Calculated properties

## BaGe3Te4 in Pm, No. 6, +0.75% biaxial strain in the (100) plane
r2SCAN results
cell volume per atom: 32.7 Å³ per atom

## Ba3SiAlSn2 in Imm2
PBEsol results
cell volume per atom: 33.1 Å³ per atom

## BiNbO4 in Cmc21, No. 36, +2% uniaxial strain along [100]
PET-OMat-S (machine-learned potential) results
cell volume per atom: 14.7 Å³ per atom
expt.: unstrained BiNbO4 (P-1): volume 13.55 Å³/atom (diffraction)

## IrMoO9Ti in P4mm, No. 99
r2SCAN results
cell volume per atom: 13.8 Å³ per atom

## Ge2Nb3SiV3 in P-62m, No. 189, spins alternating (0001) planes
r2SCAN results
cell volume per atom: 15.2 Å³ per atom

## CLu3Sn in Pm-3m, No. 221
HSE06 results
cell volume per atom: 21.6 Å³ per atom

## H6Rb3Re in Fm-3m, No. 225
PBEsol results
cell volume per atom: 17.0 Å³ per atom

## HfN in P63/mmc
MS-PBEl results
cell volume per atom: 11.5 Å³ per atom
expt.: HfN (Fm-3m): volume 11.53 Å³/atom (diffraction)

## Al2InN6Sc3 in Amm2, No. 38, -1.2% uniaxial strain along [010]
r2SCAN results
cell volume per atom: 10.7 Å³ per atom

## TiSi in P4/mmm
r2SCAN results
cell volume per atom: 14.3 Å³ per atom

## YSc2GaN4 in P1, P1 order with 54% unlike pairs
r2SCAN results
cell volume per atom: 11.9 Å³ per atom

## InN2Zr3 in P63/mmc, No. 194, at 8 GPa
r2SCAN results
cell volume per atom: 15.0 Å³ per atom

## As2Co2Ti in P-3m1, No. 164, +0.5% uniaxial strain along [1-100]
MACE-MPA-0 (machine-learned potential) results
cell volume per atom: 15.0 Å³ per atom

## MoTa7 in I4/mmm, No. 139
TM results
cell volume per atom: 17.6 Å³ per atom

## CGe6HfSi6 in Cm, No. 8
r2SCAN results
cell volume per atom: 19.5 Å³ per atom

## Al4Co2Ni3Pt3 in Pm, No. 6, at 10 GPa
r2SCAN results
cell volume per atom: 12.2 Å³ per atom

## C2P2Ta3V in P-3m1, No. 164
HSEsol results
cell volume per atom: 12.5 Å³ per atom

## CoOsZr2 in R-3m, No. 166, +1.5% biaxial strain in the (110) plane
PBEsol results
remark: not the ground state
cell volume per atom: 16.7 Å³ per atom

## Pt2S2Se4Sn in P3m1, No. 156, -2.4% uniaxial strain along [1-100]
rev-vdW-DF2 results
cell volume per atom: 21.5 Å³ per atom

## Sc4InY2Sb7 in R-3m, at 4.5 GPa
r2SCAN results
cell volume per atom: 25.6 Å³ per atom

## AuNaS in P63/mmc, No. 194
PET-MAD-S 1.6 (machine-learned potential) results
cell volume per atom: 20.7 Å³ per atom

## HfNb2Si2C5 in R3m, -3% biaxial strain in the (0001) plane
PBEsol results
cell volume per atom: 12.3 Å³ per atom

## UAu2 in Cmmm
HSE06 results
cell volume per atom: 21.0 Å³ per atom
expt.: UAu2 (P-3m1): volume 20.30 Å³/atom (diffraction)

## HfN7Zr6 in R-3m, No. 166
r2SCAN results
cell volume per atom: 12.0 Å³ per atom